Simulation summary

Within PBEsol+D3, MgCd2Zn3O6 (C222) (-1% biaxial strain in the (010) plane) is found to have a me* of 0.12 m_0.

Within DFT-PBEsol, Mn3Fe4Co (C2/m) (+2% uniaxial strain along [100], other dimensions held) (remark: doubtful) is found to have a density of states within about 0.2 eV of the Fermi energy of 0.983 states/eV per atom, a spin polarization P close to the Fermi level of 43.91 %, a maximum local spin moment of 2.397 Bohr magnetons, a strain energy of 5.284 meV atom⁻¹ and a σ (uniaxial, tension positive) of 7.545 GPa.

trigonal InAlPAs (#156) was studied in MACE-MPA-0 (machine-learned potential), where its ΔEf equals -0.3 eV atom⁻¹.

monoclinic Al3Sn (#12) was studied in DFT-PBE, where its theoretical energy band gap equals 0.0 eV.

Within revPBE, rhombohedral YLuO3 (#167) (lattice parameters set to LaLuO3 values) is found to have a theoretical min. direct gap of 3.076 eV.

tetragonal Ba2FeNbO6 (#139) was studied in hybrid DFT (HSE06), where its maximum local spin moment equals 4.226 Bohr magnetons.

Within DFT-PBE, monoclinic CoNi3Ge4 (#6) (-2% uniaxial strain parallel to [001]) is found to have a density of states within about 0.2 eV of the Fermi energy of 0.342 states/eV per atom.

Within DFT-PBEsol, HfZrO4 (Pc) (-1.5% biaxial strain in the (001) plane, other dimensions held) is found to have a directional harmonic mean hole mass ⟨1/mh*⟩⁻¹ of 2.111 m_0, a strain energy of 9.527 meV atom⁻¹ and a mean biaxial stress (tension positive) of -9.007 GPa.

Within DFT (LDA), Ga2AlAs3 (P3m1) is found to have a Voigt–Reuss–Hill shear modulus of 44.08 GPa, an E_VRH of 110.6 GPa, a single-crystal elastic constant C11 of 142.0 GPa, a single-crystal elastic constant C12 of 45.92 GPa and a single-crystal elastic constant C13 of 37.00 GPa.

rhombohedral Pb8S6SeTe (#166) was studied in PET-OMAD-S (machine-learned potential) (remark: without LO-TO splitting), where its highest Γ-point phonon frequency equals 215 cm^-1.

Within GW (G₀W₀@PBE), TiPtS2Se2 (P2/m) (remark: doubtful: the step to a band edge, which was taken from another method's bands, may not hold here) is found to have a theoretical min. direct gap of 0.966 eV.

tetragonal PbTiO3 was studied in DFT-PBE, where its min. optical phonon freq. at Γ (imag. as negative) equals 94.90 cm^-1, its average ε∞ equals 6.148 and its static refractive index n(0) averaged over directions equals 2.479. In experiments on it, the electronic permittivity is 6.25 and the refractive index is 2.6977 (at 589 nm).

tetragonal LaOF (-2.4% uniaxial strain parallel to [110]) was studied in DFT-PBEsol (remark: without LO-TO splitting), where its highest Γ-point phonon frequency equals 493 cm^-1.

Ti3N2P2 (P21/m) was studied in DFT-PBEsol (remark: without LO-TO splitting), where its highest Γ-point phonon frequency equals 763 cm^-1.

Fe5Co3Ni2 (Cmmm) was studied in DFT (r2SCAN), where its volume per atom equals 11 Å³ per atom.

tetragonal ZrSi5N8 (#82) was studied in RPBE (remark: doubtful: it includes the strain energy of another functional's geometry), where its ΔEf equals -0.9 eV atom⁻¹.

ZrSnS4 (P3m1) was studied in DFT (LDA), where its theoretical min. direct gap equals 1.391 eV.

Within DFT-PBE, a 2D sheet of GeTe is found to have an IP of 4.2 eV.

Si2CGe (Cm) (+3.6% shear strain between [010] and [001]) was studied in DFT-PBEsol, where its nearest-neighbor distance averaged over all atoms equals 2.023 Å, its shortest bond length from C to its first coordination sphere equals 1.903 Å and its d_max from C to its first coordination shell equals 2.001 Å.

Within DFT-PBE, cubic MnS (#225) (remark: not the ground state) is found to have a density of states within about 0.2 eV of the Fermi energy of 0.389 states/eV per atom, a mean Fermi velocity ⟨vF⟩ of 4.720 10⁵ m/s, a spin polarization P close to the Fermi level of 23.96 %, a Voigt–Reuss–Hill shear modulus of 36.99 GPa, an E_VRH of 90.84 GPa and a single-crystal elastic constant C11 of 99.76 GPa. In experiments on it, the C11 is 143 GPa (NaCl structure).

Heusler FeCo2Si (+1% biaxial strain in (001), no Poisson relaxation) was studied in DFT-PBE, where its mean Fermi velocity ⟨vF⟩ equals 3.055 10⁵ m/s and its maximum local spin moment equals 2.874 Bohr magnetons. When unstrained FeCo2Si (L2_1 full Heusler, Fm-3m) is measured, the ordered moment is 2.6 μB (for Fe, 300 K, XMCD at L2).

A 2D sheet of Sn2SSe3 was studied in DFT (LDA), where its theoretical min. direct gap equals 0.782 eV.

PdCo2Si6 (P-3m1) was studied in MACE-MPA-0 (machine-learned potential), where its volume per atom equals 14 Å³ per atom.

Within DFT-PBEsol, tetragonal GaAlP2 (#115) (+1.5% uniaxial strain parallel to [001]) is found to have a static dielectric constant κ of 12.